Within HSE06 hybrid DFT, the (010) face of HfTi₃Ga₂ in Pmc2₁ (8.3-Å-thick slab) is found to have an electronic density of states near the Fermi level (within about 0.2 eV) of 0.929 states/eV per atom. Within r2SCAN meta-GGA, a (110) film of Sn3AsTe2 (about 12 Å thick (on the ordered crystal's own axes), with Pb for the outermost Sn) is found to have a vacuum work function of 4.29 eV. Within r2SCAN meta-GGA, Rh substituting for Co in Mg2Co3Ga in R-3m (1 in 12) is found to have an electronic density of states near the Fermi level (within about 0.4 eV) of 0.448 states/eV per atom, a spin polarization near the Fermi level of -28.64 %, a net magnetic moment of the simulation cell (spin only) of 16.61 μ_B and a highest spin magnetic moment among all atomic sites of 1.691 μ_B. Within DFT-LDA, the (101) face of Mg₃Au₂Zn in P4/mmm (9.4-Å-thick slab) is found to have an electronic density of states near the Fermi level (within about 0.2 eV) of 0.371 states/eV per atom. Sr3Al3Si2NbO14 in P321 was studied in r2SCAN meta-GGA (remark: doubtful), where its electron effective mass equals 2.75 m_0. AgCuAl in P2₁/m was studied in DFT (PBEsol), where its V/N equals 14.2 Å³/atom. The (010) surface of La2NiAgZn in P21/m (9.0 Å film) was studied in HSE06 hybrid DFT, where its theoretical band gap Eg equals 0.00 eV. Within HSE06 hybrid DFT, Mg₂Y₆C in C2/m (remark: doubtful: it includes the strain energy of another functional's geometry) is found to have an E_form of -0.22 eV per atom. Zn substituting for Al (site 1 of 2) in Ga3Al4P7 in Imm2 (1 in 8) was studied in r2SCAN+SOC, where its substitution energy E_sub equals 1.69 eV. Within r2SCAN meta-GGA, neutral antisite Co on the Ru sublattice (site 2 of 3) in Ru₅CoAl₆ in P4/mmm (24-site supercell) is found to have an electronic density of states near the Fermi level (within about 0.4 eV) of 0.650 states/eV per atom. Experiment gives undoped GeTe (R3m) an optical gap of 0.8 eV (crystalline, approximate absorption edge, probably Burstein-shifted above the true gap). Within vdW-DF2, Be substituting for Ge in α-GeTe in R3m (1 in 16) is found to have a theoretical maximum bandgap in the neighbourhood of the Fermi energy of 0.662 eV and a theoretical HOMO-LUMO gap of 0.662 eV. Experiment gives undoped Cu3V2O8 (P-1) a band gap of 2.18 eV (powder, diffuse reflectance). A Sn atom occupying a vanadium lattice site in α-Cu₃V₂O₈ in P1̄ (site fraction 1/4) was studied in HSE06 hybrid DFT (remark: doubtful), where its theoretical maximum bandgap in the neighbourhood of the Fermi energy equals 1.361 eV. Within r2SCAN meta-GGA, the (100) surface of InGa3 in I4/mmm (10.2 Å film) (remark: doubtful) is found to have an electronic density of states near the Fermi level (within about 0.2 eV) of 0.385 states/eV per atom. A neutral Ge-on-Cu antisite (site 3 of 4) in Cu9Zn2Ge in P4/mmm (48-atom cell, from the pure elements) was studied in HSE06 hybrid DFT (remark: doubtful: it includes the strain energy of another functional's geometry), where its E_form equals 0.51 eV. Experimentally, LaVO4 (monoclinic monazite, P21/c) has a band gap of 3.4 eV (powder, 300 K, diffuse reflectance). Within rSCAN, tetragonal LaVO4 in I41/amd is found to have a theoretical maximum bandgap in the neighbourhood of the Fermi energy of 3.592 eV and a theoretical HOMO-LUMO gap of 3.592 eV. The (11-20) surface of BaRh2Sb in R-3m (4.5 Å film) was studied in PET-OMat-S (machine-learned potential), where its E_surf equals 0.91 J/m^2.